revTPSS run on V₂ZnN (space group P6₃/mmc) finished: DOS near EF (about ±0.2 eV) = 0.658 states/eV per atom
hybrid DFT (HSE06) run on MgAl (space group Cmcm) finished: DOS near EF (about ±0.2 eV) = 0.387 states/eV per atom
BEEF-vdW run on CdCuSb (space group F-43m) finished: DOS near EF (about ±0.2 eV) = 0.342 states/eV per atom, mean magnitude of the group velocity on the Fermi surface = 8.277 10⁵ m/s
DFT (r2SCAN) run on PbSiGe₂ (space group C2/m), under uniaxial strain of +1% in the [010] direction finished: DOS near EF (about ±0.2 eV) = 0.052 states/eV per atom, strain-induced change in total energy = 0.750 meV/atom, σ (uniaxial, tension positive) = 0.886 GPa
r2SCAN+SOC run on L12 Fe₃Ge, -3% [111] uniaxial strain, lateral dimensions fixed finished: DOS near EF (about ±0.2 eV) = 0.411 states/eV per atom, maximum atom-resolved spin moment = 2.656 μB, maximum magnitude of the site-projected orbital moment = 0.050 μB [expt.: unstrained Fe3Ge (Pm-3m): ordered moment 2.2 μB (for Fe, magnetization and Mossbauer spectroscopy)]
DFT (r2SCAN) run on Li₅AgCu₄ (space group Cmmm), under uniaxial strain of -0.75% in the [100] direction finished: DOS near EF (about ±0.2 eV) = 0.296 states/eV per atom, strain-induced change in total energy = 0.187 meV/atom, σ (uniaxial, tension positive) = -0.566 GPa
DFT (r2SCAN) run on LaYAuZn (space group F-43m) finished: DOS near EF (about ±0.2 eV) = 0.654 states/eV per atom, mean magnitude of the group velocity on the Fermi surface = 4.896 10⁵ m/s, direction-averaged Drude plasma frequency = 4.414 eV, direction-averaged ρλ = 14.68 10⁻¹⁶ Ω m²
DFT (r2SCAN) run on Na₂Fe₂OTe₂ (space group I4/mmm) finished: DOS near EF (about ±0.2 eV) = 0.273 states/eV per atom, DOS spin polarization near EF = -87.80 %, maximum atom-resolved spin moment = 3.442 μB
MS-PBEl run on TiNb2Si2C5 (space group P3m1), on the lattice of ZrNb2Si2C5 finished: DOS near EF (about ±0.2 eV) = 0.377 states/eV per atom
DFT (LDA) run on LaCu₂Al₃ (space group P6/mmm) finished: DOS near EF (about ±0.2 eV) = 0.303 states/eV per atom
hybrid DFT (HSE06) run on YPdGa₂ (space group R-3m) finished: DOS near EF (about ±0.2 eV) = 0.343 states/eV per atom, mean magnitude of the group velocity on the Fermi surface = 6.669 10⁵ m/s
HSEsol run on zirconium(IV) telluride (space group R-3m) finished: DOS near EF (about ±0.2 eV) = 0.157 states/eV per atom, mean magnitude of the group velocity on the Fermi surface = 4.452 10⁵ m/s
hybrid DFT (HSE06) run on NiAs-type titanium monoarsenide (space group P6₃/mmc), at 6 GPa finished: DOS near EF (about ±0.2 eV) = 0.579 states/eV per atom, mean magnitude of the group velocity on the Fermi surface = 3.311 10⁵ m/s
DFT (LDA) run on FePt (space group P4/mmm), on the lattice of TaPt finished: DOS near EF (about ±0.2 eV) = 0.779 states/eV per atom, mean magnitude of the group velocity on the Fermi surface = 4.536 10⁵ m/s, DOS spin polarization near EF = -46.80 %, maximum atom-resolved spin moment = 3.069 μB [expt.: FePt (P4/mmm): ordered moment 2.8 μB (for Fe, by neutron diffraction, on a bulk sample)]
DFT-PBEsol run on Sb₃GaAlN₅ (space group R3m) finished: DOS near EF (about ±0.2 eV) = 0.294 states/eV per atom
hybrid DFT (HSE06) run on niobium monophosphide (space group R3m) finished: DOS near EF (about ±0.2 eV) = 0.478 states/eV per atom, mean magnitude of the group velocity on the Fermi surface = 4.508 10⁵ m/s
DFT-PBEsol run on SrPt₂Zn₃ (space group P6/mmm), sheared by +3.38% between the [11-20] and [1-100] axes finished: DOS near EF (about ±0.2 eV) = 0.348 states/eV per atom, strain-induced change in total energy = 2.802 meV/atom, shear stress = 1.447 GPa
DFT-PBEsol run on rhombohedral nickel subselenide finished: DOS near EF (about ±0.2 eV) = 0.407 states/eV per atom, direction-averaged Drude plasma frequency = 3.262 eV, in-plane Drude plasma frequency = 3.249 eV, c-axis unscreened plasma energy = 3.288 eV, direction-averaged ρλ = 18.62 10⁻¹⁶ Ω m², ab-plane ρ × λ = 18.58 10⁻¹⁶ Ω m²
r2SCAN+SOC run on Ti₄RhAu (space group P4/mmm) finished: DOS near EF (about ±0.2 eV) = 0.516 states/eV per atom
r2SCAN+rVV10 run on Ti3NbNi2 (space group Fmm2) finished: DOS near EF (about ±0.2 eV) = 1.059 states/eV per atom
hybrid DFT (HSE06) run on Sr₂CoCu (space group R3m) finished: DOS near EF (about ±0.2 eV) = 0.584 states/eV per atom, DOS spin polarization near EF = -38.90 %, maximum atom-resolved spin moment = 2.214 μB
hybrid DFT (HSE06) run on Mo₃Al₂Si₄ (space group C2) finished: DOS near EF (about ±0.2 eV) = 0.314 states/eV per atom
r2SCAN+SOC run on Nb₂Ti₂CN₂ (space group Imm2), in the unit cell of Nb₂Mo₂CN₂ finished: DOS near EF (about ±0.2 eV) = 0.458 states/eV per atom
SCAN run on RuRh₂Pt (space group P4/mmm) finished: DOS near EF (about ±0.2 eV) = 0.905 states/eV per atom, mean magnitude of the group velocity on the Fermi surface = 5.436 10⁵ m/s
DFT-PBEsol run on L12 Pt3Ge (space group Pm-3m) finished: DOS near EF (about ±0.2 eV) = 0.381 states/eV per atom, mean magnitude of the group velocity on the Fermi surface = 3.297 10⁵ m/s
DFT (r2SCAN) run on BaRh2GeAs (space group I4mm), +3% biaxial strain in the (001) plane finished: DOS near EF (about ±0.2 eV) = 0.581 states/eV per atom, strain-induced change in total energy = 17.58 meV/atom, half-trace of the in-plane stress tensor (compression negative) = 3.856 GPa
DFT (r2SCAN) run on Mg₃RhCd₂ (space group P4/mmm), in the unit cell of Mg₃RhAg₂ finished: DOS near EF (about ±0.2 eV) = 0.292 states/eV per atom
DFT (LDA) run on Rh₂PtCuAl₄ (space group C222) finished: DOS near EF (about ±0.2 eV) = 0.295 states/eV per atom
hybrid DFT (HSE06) run on LaZnAl (space group Imm2) finished: DOS near EF (about ±0.2 eV) = 0.355 states/eV per atom
BLYP run on MoNi2Ru (space group P4/mmm) finished: DOS near EF (about ±0.2 eV) = 1.725 states/eV per atom, mean magnitude of the group velocity on the Fermi surface = 2.403 10⁵ m/s
rMS-RPBEl run on V2Pd2C (space group R-3m) finished: DOS near EF (about ±0.2 eV) = 1.001 states/eV per atom
DFT-PBEsol run on Cu2HgGeTe2SSe (space group Cm), -2.4% uniaxial strain along [001] finished: DOS near EF (about ±0.2 eV) = 0.090 states/eV per atom, strain-induced change in total energy = 2.838 meV/atom, σ (uniaxial, tension positive) = -1.519 GPa